First-principles data

Compound, Symmetry, System, Functional, Remark, Result, lab value
C5H6N2O5, P-1, at 4 GPa, vdW-DF3-opt2, -, calculated smallest direct gap 2.568 eV, -
orthorhombic C2Cl2FNS, "P212121, No. 19", under biaxial strain of +1.2% in the (001) plane, HSE06+D3, -, "calculated smallest direct gap 5.263 eV; energy relative to the unstrained cell -0.117 meV/atom; mean in-plane stress, positive in tension 0.094 GPa", -
21H-carborundum, -, -, DD-r2SCANH, -, calculated smallest direct gap 4.084 eV, "SiC (3C, F-43m): smallest direct gap = 6.0 eV (298 K)"
ST12 germanium, -, under biaxial strain of -0.5% in the (001) plane, GFN1-xTB (tight binding), -, calculated smallest direct gap 0.557 eV, -
tetragonal Ba2CaRuS6, "I4/m, No. 87", -, mBEEF, -, calculated smallest direct gap 0.845 eV, -
LuBi3Mo4N12, C2, -, HSE06, -, calculated smallest direct gap 1.896 eV, -
2H-gallium(III) antimonide, -, -, r2SCAN, -, calculated smallest direct gap 0.389 eV, "GaSb (P63mc): band gap = 0.84 eV (nanostructure, monochromated valence EELS onset)"
monoclinic Mg2SnZnO4, "P2/m, No. 10", -, M06-SX, -, calculated smallest direct gap 2.458 eV, -
GaB3N2P2, -, "two-dimensional crystal, ε_yy = +2%, other strain components zero, y in-plane and ⊥ shortest lattice vector", HSE06, -, "calculated smallest direct gap 3.116 eV; energy relative to the unstrained cell 5.165 meV/atom; uniaxial stress, positive in tension 4.037 N/m", -
orthorhombic BiNS2F6, "Cmmm, No. 65", [100]–[010] shear strain: +1.5%, revPBE0, -, calculated smallest direct gap 3.686 eV, -
orthorhombic mercury(II) metavanadate (HgV2O6), "Amm2, No. 38", -, B3PW91, -, calculated smallest direct gap 3.095 eV, -
monoclinic MgV2O2F8, "C2/m, No. 12", under biaxial strain of -1% in the (001) plane, r2SCAN+D3(BJ), -, calculated smallest direct gap 3.666 eV, -
phenanthrene (C14H10), -, at 6 GPa, HSEsol, -, calculated smallest direct gap 3.041 eV, -
cubic zinc fluorotitanate (ZnTiF6), "Fm-3m, No. 225", at 16 GPa, GW (G0W0@r2SCAN), -, calculated smallest direct gap 8.457 eV, -
HfSn4S8Se2, C2/m, -, LDA, -, calculated smallest direct gap 0.934 eV, -
MgCd3S2Se2, R3m, +2% biaxial strain in the (0001) plane, TPSSh, -, calculated smallest direct gap 1.174 eV, -
triclinic copper(II) titanate (CuTiO3), "P-1, No. 2", -, sX-LDA, -, calculated smallest direct gap 4.809 eV; largest spin moment on one atom 0.838 μB, -
rhombohedral SnGeSeTe, "R3m, No. 160", under biaxial strain of +2% in the (10-10) plane, HSE06, -, "calculated smallest direct gap 0.742 eV; energy relative to the unstrained cell 3.672 meV/atom; mean in-plane stress, positive in tension 1.107 GPa", -
monoclinic Li8TeSe3O16, "P2, No. 3", -, GW (G0W0@r2SCAN), -, calculated smallest direct gap 5.309 eV; median energy of the optical transitions 12.83 eV, -
orthorhombic GaSCl, "Amm2, No. 38", "+1.5% equibiaxial strain in (001), other strain components zero", LDA, doubtful: it relaxed to a cell whose proportions differ from the given one's by over 8%, calculated smallest direct gap 2.149 eV, -
orthorhombic SnGe2Si5, "Pmm2, No. 25", -, PBE0, -, calculated smallest direct gap 1.610 eV, -
cubic La2Pd2O7, "Fd-3m, No. 227", -, HISS, -, calculated smallest direct gap 3.211 eV, -
trigonal InGa2Al3N6, "P3m1, No. 156", under biaxial strain of -1.5% in the (0001) plane, PBE0@PBE, -, calculated smallest direct gap 2.927 eV, -
tetragonal carbon ditelluride (CTe2), "P42/mnm, No. 136", at 2 GPa, DD-r2SCANH, -, calculated smallest direct gap 0.951 eV, -